First-principles data

Formula, Space group, Case, Theory, Remark, Result, observed
monoclinic Ge2 Pt5 Ru1 Si1, Pm, -, MACE-MPA-0 (machine-learned potential), -, bulk modulus K 173 GPa, -
CoNi3Si8, C2/m, -0.5% uniaxial strain along [010], DFT-PBEsol, -, a-axis lattice constant 12.57 Å; cell length b 3.774 Å; lattice parameter c 6.559 Å; density ρ 4.984 g cm⁻³; average nearest-neighbour interatomic distance 2.300 Å; minimum first-shell coordination distance d_min of Ni 2.303 Å, -
tetragonal Fe1 O6 Sr2 V1, P4/mmm, at 4 GPa, DFT-PBE, -, N(E) within ~0.2 eV of EF 0.263 states/eV per atom; spin polarization near the Fermi level -32.74 %; maximum atom-resolved spin moment 2.494 μ_B, -
cubic Al5 Au1 S8, F-43m, -, DFT-PBE, without LO-TO splitting, top zone-centre optical mode 460 1/cm, -
calcite-type VBO3, -, biaxially strained by +1.2% in the (0001) plane, DFT-PBEsol, -, calculated VBM–CBM gap 0.00 eV, -
triclinic As1 Ga3 In2 N4, P1, +2.4% uniaxial deformation along [001], DFT-PBEsol, -, a-axis lattice constant 4.940 Å; cell length b 5.901 Å; lattice parameter c 6.126 Å; density ρ 6.350 g cm⁻³; average nearest-neighbour interatomic distance 2.055 Å; minimum first-shell coordination distance d_min of As 2.375 Å, -
trigonal C4 Hf5 Mo1, P-3m1, at 4 GPa, vdW-DF-cx, -, N(E) within ~0.2 eV of EF 0.369 states/eV per atom, -
Na5AuSb2, R-3m, -, MACE-MPA-0 (machine-learned potential), -, formation enthalpy -0.45 eV per atom, -
rhombohedral Lu1 O3 Sc1, R-3c, -, DFT-PBE, -, V/N 13.4 Å³ per atom, -
Cd1 Te1, -, -, AM05, without LO-TO splitting, top zone-centre optical mode 138 1/cm, highest zone-centre phonon = 141 cm⁻¹ (Raman scattering)
Bi1 Sb1 Sn1 Te4, -, sheet, HSE06@PBE, -, conduction band minimum below the vacuum level 4.06 eV, -
cubic Pd1 Pt3 Sn4 Ti4, P-43m, applied [110]–[001] shear of +6.75%, DFT-r2SCAN, -, mh* (harmonic average over directions) 0.745 mₑ; strain energy 19.65 meV per atom; shearing stress (τ) 4.689 GPa, -
monoclinic Co3 Li1 O6, C2/m, biaxially strained by -1% in the (001) plane, DFT-PBEsol, -, first-shell Li bond distance (max.) 2.165 Å; strain along the (001) plane normal 0.693 %, -
Ba3Zr2SnO9, P-3m1, -, SevenNet-l3i5 (machine-learned potential), -, modulus of rigidity (Hill average) 87.97 GPa; Young's modulus (Voigt–Reuss–Hill average) 220.3 GPa; second-order elastic constant C11 262.7 GPa; second-order elastic constant C12 88.48 GPa; second-order elastic constant C13 93.33 GPa; second-order elastic constant C33 258.6 GPa, -
MnFePdNi5, Amm2, -1.5% biaxial strain in the (001) plane, DFT-PBE, -, N(E) within ~0.2 eV of EF 0.707 states/eV per atom; spin polarization near the Fermi level -44.91 %; maximum atom-resolved spin moment 3.428 μ_B; strain energy 4.312 meV per atom; mean in-plane stress (negative in compression) -3.943 GPa, -
Fe2SbCl, -, "sheet, on the lattice of Fe2AsCl", vdW-DF-cx, -, magnetic moment per atom 1.23 μB/atom, -